{"compound": "dibarium silicide", "space_group": "Fm-3m", "experiment": "Ba2Si (Pnma): formation enthalpy = -107 kJ/mol (powder, Knudsen effusion vapour pressures)", "method": "r2SCAN", "ΔEf [eV per atom]": -0.4}
{"compound": "Zr3CN", "space_group": "R-3", "method": "PET-OMat-S (machine-learned potential)", "ΔEf [eV per atom]": -1.1}
{"compound": "WPtS2Te2", "space_group": "P-6m2", "method": "LDA", "remark": "doubtful: it includes the strain energy of another functional's geometry", "ΔEf [eV per atom]": 0.0}
{"compound": "zinc monoselenide", "space_group": "P4/nmm", "experiment": "ZnSe (F-43m): formation enthalpy = -163.2 kJ/mol (298 K)", "method": "PET-OMat-S (machine-learned potential)", "remark": "doubtful: it includes the strain energy of another functional's geometry", "ΔEf [eV per atom]": -0.5}